First-principles data

Formula, Symmetry, Case, Functional, Remark, Result, observed
trigonal InAl₂N₃, P3m1, -, DD-RSH-CAM, -, calculated lowest direct bandgap 2.667 eV, -
SbScSeSTe, Cm, -, HSE06+D3(BJ), -, calculated band gap 0.9 eV, -
tetragonal YPd₆Si, P4/mmm, -, MACE-MPA-0 (machine-learned potential), -, volume 16 A^3/atom, -
Zn2InGa3O8, R-3m, -, r2SCAN, -, calculated density 6.339 g/cm3; nearest-neighbor distance averaged over all atoms 2.000 Å; length of lattice vector a 5.946 Å; unit cell dimension c 14.96 Å; average nearest-neighbor distance at the 6-coordinate In site 2.133 Å, -
tetragonal BeZnTe₂, I-42d, -, r2SCAN, -, calculated band gap 2.4 eV, -
hexagonal Ti₃Sn, -, -, optB88-vdW, -, volume 18 A^3/atom, -
Ag2CdSnS4, Pm, +3% uniaxial strain along [100], r2SCAN, without LO-TO splitting, highest Γ-point phonon frequency 350 cm⁻¹, -
rhombohedral Ta₂NbWO₆, R3, -, LDA, -, "near-Fermi-level density of states (DOS, window half-width ≈ 0.4 eV) 0.581 states/eV per atom", -
BaAl2S2Se2, Cccm, -, PBEsol, -, directional harmonic mean hole mass ⟨1/mh*⟩⁻¹ 0.673 m₀; GH 19.29 GPa; Young's modulus E in the Hill approximation 48.62 GPa; polycrystalline Poisson's ratio ν (Hill average) 0.260; aggregate compressional wave velocity VP 4.010 km/s; transverse sound velocity vt of the polycrystalline aggregate 2.283 km/s, -
wurtzite gallium arsenide, -, "-1.5% (11-20) biaxial strain, out-of-plane dimension fixed", SCAN0, -, calculated band gap 2.2 eV, unstrained GaAs (F-43m): band gap 1.5 eV (0 K)
tetragonal PtPd, I4₁/amd, -, HSE06, doubtful: it includes the strain energy of another functional's geometry, ΔEf 0.0 eV per atom, -
cubic RbKNaSb, F-43m, -, PBEsol, -, length of lattice vector a 8.139 Å; calculated density 3.318 g/cm3; nearest-neighbor distance averaged over all atoms 3.524 Å, -
alpha-zinc diphosphide, -, -2.25% axial strain along [001] at fixed cross-section, r2SCAN, -, static relative permittivity 10, unstrained ZnP2 (P21/c): static permittivity 10.1 (along b)
trigonal magnesium germanium nitride (MgGeN₂), P3m1, -3% axial strain in the [0001] direction, r2SCAN, -, energy relative to the unstrained structure 9.390 meV atom⁻¹; uniaxial stress (tension positive) -7.954 GPa, -
cubic MnRu₂Bi, Fm-3m, -, HISS, -, volume 16 A^3/atom, -
SrSnS2, Cm, on the lattice of SrSnSe2, LDA, -, calculated band gap 0.7 eV, -